According to DFT (r2SCAN), ThZrBi [I4/mmm] has an electron-phonon resistivity at 300 K of 43 μΩ cm.
According to DFT (PBEsol), ThGa2 [I41/amd] has an electron-phonon resistivity at 300 K of 29 μΩ cm.
At the DFT (r2SCAN) level, MgZnSi [F-43m, cubic] shows an electron-phonon resistivity at 300 K of 79 μΩ cm.
At the DFT (PBEsol) level, YBi [P63/mmc, hexagonal] shows an electron-phonon resistivity at 300 K of 26 μΩ cm. Measurements on YBi (Fm-3m) find a resistivity of 20 μΩ cm (single crystal, 300 K, four-probe).
According to DFT (PBEsol), NaYPt2As2 [P63/mmc, hexagonal] has an electron-phonon resistivity at 300 K of 54 μΩ cm.
At the DFT (r2SCAN) level, LiCuH3 [Pm-3m, cubic] shows an electron-phonon resistivity at 300 K of 13 μΩ cm.
At the DFT (r2SCAN) level, RhIrAl2 [Fm-3m, cubic] shows an electron-phonon resistivity at 300 K of 5 μΩ cm.
At the DFT (PBEsol) level, YbRu2P2 [I4/mmm, tetragonal] shows an electron-phonon resistivity at 300 K of 11 μΩ cm.
According to DFT (r2SCAN), YbCu2Al2 [I4/mmm, tetragonal] has an electron-phonon resistivity at 300 K of 9 μΩ cm.
At the DFT (r2SCAN) level, LuHgIn2 [P4/mmm] shows an electron-phonon resistivity at 300 K of 12 μΩ cm.
According to DFT (PBEsol), GaHf2SbTe2 [P-4m2, tetragonal] has an electron-phonon resistivity at 300 K of 39 μΩ cm.
At the DFT (PBEsol) level, V2Mo2Os [R-3m, rhombohedral] shows an electron-phonon resistivity at 300 K of 10 μΩ cm.
According to DFT (r2SCAN), Heusler ScPd2In [Fm-3m] has an electron-phonon resistivity at 300 K of 17 μΩ cm.
At the DFT (PBEsol) level, antiperovskite La3AlN [Pm-3m, cubic] shows an electron-phonon resistivity at 300 K of 32 μΩ cm.
According to DFT (r2SCAN), ScBi [P63/mmc, hexagonal] has an electron-phonon resistivity at 300 K of 24 μΩ cm.
According to DFT (r2SCAN), YRhSi3 [I4mm, tetragonal] has an electron-phonon resistivity at 300 K of 27 μΩ cm.
According to DFT (r2SCAN), HfBe5 [P6/mmm] has an electron-phonon resistivity at 300 K of 27 μΩ cm.
According to DFT (r2SCAN), Nb2TcOs [Fm-3m, cubic] has an electron-phonon resistivity at 300 K of 29 μΩ cm.
At the DFT (r2SCAN) level, Zr2Si2AsTe [P4/nmm, tetragonal] shows an electron-phonon resistivity at 300 K of 25 μΩ cm.
At the DFT (r2SCAN) level, Ca3Ir4Al4 [I-43m, cubic] shows an electron-phonon resistivity at 300 K of 56 μΩ cm.
According to DFT (r2SCAN), K5H2 [R-3m, rhombohedral] has an electron-phonon resistivity at 300 K of 8 μΩ cm.
At the DFT (PBEsol) level, Ta2CrOs [Fm-3m, cubic] shows an electron-phonon resistivity at 300 K of 8 μΩ cm.
At the DFT (PBEsol) level, BaRuRhB2 [I-4m2, tetragonal] shows an electron-phonon resistivity at 300 K of 53 μΩ cm.
At the DFT (r2SCAN) level, HfCu [P4/nmm, tetragonal] shows an electron-phonon resistivity at 300 K of 17 μΩ cm.